DFT results

Task: estimate the DFT-LDA result for tetragonal TiTaCo6 intermetallic in P4/mmm.
Answer: lowest q = 0 optical phonon frequency ν_opt (minus sign if imaginary) 146.6 1/cm

Task: estimate the rSCAN result for hexagonal ordered GaTe0.5Se0.5 in P-6m2.
Answer: hole effective mass (harmonic mean over directions) 0.212 m₀

Task: estimate the DFT-LDA result for orthorhombic titanium silicide (TiSi) in Cmmm (sheared by +1.12% between the [010] and [001] axes).
Answer: DOS near EF (about ±0.2 eV) 0.540 states/eV per atom, average band velocity magnitude at EF 4.535 10⁵ m/s, strain energy 0.001 meV atom⁻¹ and shear stress τ 0.054 GPa

Task: estimate the r2SCAN meta-GGA result for monoclinic Ge6SSe3Te2 in Cm (remark: without LO-TO splitting).
Answer: maximum zone-center phonon frequency (no LO-TO splitting) 257 1/cm

In experiments on CdS (F-43m), the highest zone-centre phonon is 246 cm⁻¹ (film, 4.1 nm, 100 K, in situ resonant Raman).
Q: What does DFT-LDA give for wurtzite CdS in P63mc (remark: without LO-TO splitting)?
A: The maximum zone-center phonon frequency (no LO-TO splitting) is 320 1/cm.

Q: What does DFT (PBEsol) give for hcp Au (remark: doubtful)?
A: The mean NN distance is 2.859 Å and the average Au-site bond length (12 nearest neighbors) is 2.886 Å.

Task: estimate the SevenNet-l3i5 (machine-learned potential) result for Cu3Al in P4/mmm.
Answer: average volume per atom 12.5 Å³ per atom

Q: What does DFT (PBEsol) give for tetragonal ordered Mg0.75Zn0.25O in P4/mmm?
A: The average volume per atom is 9.5 Å³ per atom.

Task: estimate the DFT (PBE) result for TiTa in Cmmm.
Answer: DOS near EF (about ±0.2 eV) 1.734 states/eV per atom and average band velocity magnitude at EF 3.603 10⁵ m/s

As measured, unstrained Fe0.5Ni0.5 (alloy, Fm-3m) has an ordered moment of 2.54 μB (single crystal, for Fe, 300 K, disordered, neutron scattering).
Q: What does DFT (PBE) give for tetragonal FeNi intermetallic in P4/mmm (at the lattice parameters of FePd)?
A: The DOS near EF (about ±0.2 eV) is 0.826 states/eV per atom, the spin polarization around the Fermi energy is -54.70 % and the largest local spin magnetic moment μ_spin is 2.837 μ_B.

Task: estimate the GW (G₀W₀@PBE) result for CaMgS2 in R-3m (on the lattice of SrMgS2).
Answer: calculated minimum direct band gap 4.510 eV

Task: estimate the DFT (PBE) result for monoclinic iridium cobalt silicide (IrCoSi2) in P2_1.
Answer: average volume per atom 12.3 Å³ per atom

Q: What does DFT (PBE) give for monoclinic GeSi2N4 in Cc (+1% axial strain along [010] at fixed cross-section) (remark: doubtful)?
A: The hole effective mass (harmonic mean over directions) is 1.354 m₀.

Task: estimate the DFT (PBEsol) result for tetragonal RhCuAl2 intermetallic in P4/mmm.
Answer: DOS near EF (about ±0.2 eV) 0.296 states/eV per atom, average band velocity magnitude at EF 7.136 10⁵ m/s, Hill-averaged shear modulus GH 70.46 GPa, aggregate Young's modulus Y (VRH) 184.9 GPa, elastic stiffness constant C11 223.4 GPa and elastic stiffness constant C12 131.5 GPa

Experiment gives unstrained ZnS (8H, P63mc) a band gap of 3.83 eV.
Q: What does RPBE+D3 give for 8H-ZnS in P63mc (-1.5% biaxial strain in the (10-10) plane)?
A: The calculated minimum direct band gap is 2.248 eV.

Q: What does PET-OMat-S (machine-learned potential) give for hexagonal Hf4Zn3 intermetallic in P6/mmm?
A: The formation energy from the elements is -0.17 eV atom⁻¹.

Q: What does PET-MAD-S 1.6 (machine-learned potential) give for tetragonal MoCrNi2 intermetallic in P4/mmm (+2.4% biaxial strain parallel to (001), zero out-of-plane strain)?
A: The strain energy is 22.38 meV atom⁻¹ and the ⟨σ∥⟩ (tension positive) is 11.81 GPa.

Task: estimate the DFT (PBE) result for rhombohedral scandium lanthanum aluminum oxide (Sc2LaAlO6) in R3.
Answer: average volume per atom 12.2 Å³ per atom

Task: estimate the LDA (VWN) result for tetragonal tin zinc oxide (SnZnO2) in P4mm (remark: doubtful).
Answer: CBM effective mass 0.34 m₀

Q: What does WC give for orthorhombic TiCoNi2Al2 intermetallic in Amm2 (at a pressure of 4 GPa)?
A: The DOS near EF (about ±0.2 eV) is 0.625 states/eV per atom.

Q: What does DFT (PBEsol) give for tetragonal tantalum niobium sulfide (TaNbS5) in I4mm?
A: The formation energy from the elements is -0.51 eV atom⁻¹.

Task: estimate the PBE+D4 result for a free-standing 2D crystal of gallium telluride (GaTe).
Answer: calculated minimum direct band gap 1.982 eV

Q: What does DFT (PBE) give for SnGe in R-3m?
A: The bulk modulus K is 42 GPa.

Q: What does DFT-LDA give for cubic Pd2ScHg intermetallic in Fm-3m?
A: The theoretical density is 11.50 g/cc, the mean NN distance is 2.780 Å, the lattice parameter a is 6.421 Å and the average Sc-site bond length (8 nearest neighbors) is 2.780 Å.

Task: estimate the DFT (PBE) result for rhombohedral InLiPI in R3m.
Answer: hole effective mass (harmonic mean over directions) 0.314 m₀

Q: What does DFT (PBE) give for rhombohedral lithium tantalum oxide (LiTaO3) in R3 (R3 ordered phase, 71% dissimilar pairs)?
A: The energy difference ΔE with respect to the R3c ordered configuration is 71.98 meV atom⁻¹.

Task: estimate the optB88-vdW result for monoclinic lithium tantalum oxide (Li5TaO5) in C2/m (+1.6% uniaxial deformation along [100]) (remark: doubtful).
Answer: hole effective mass (harmonic mean over directions) 1.911 m₀

Task: estimate the r2SCAN meta-GGA result for cubic ordered AuIn1.25Ga0.75 in P-43m.
Answer: average volume per atom 22.1 Å³ per atom

Task: estimate the RPBE result for monoclinic GaCuSSe in Cc (-1.2% (100) biaxial strain).
Answer: CBM effective mass 0.09 m₀

Task: estimate the r2SCAN meta-GGA result for tetragonal titanium tantalum carbide (TiTaC2) in P4/mmm.
Answer: theoretical density 9.814 g/cc, mean NN distance 2.201 Å, lattice parameter a 3.118 Å, c-axis length 4.402 Å and average Ti-site bond length (6 nearest neighbors) 2.203 Å

Q: What does PBE+D3(BJ) give for monoclinic Bi4Sb2Te9 in C2/m (+1.5% (001) biaxial strain)?
A: The strain energy is 2.913 meV atom⁻¹ and the ⟨σ∥⟩ (tension positive) is 0.933 GPa.

Task: estimate the DFT (PBE) result for trigonal manganese copper telluride (MnCuTe2) in P-3m1.
Answer: average volume per atom 22.1 Å³ per atom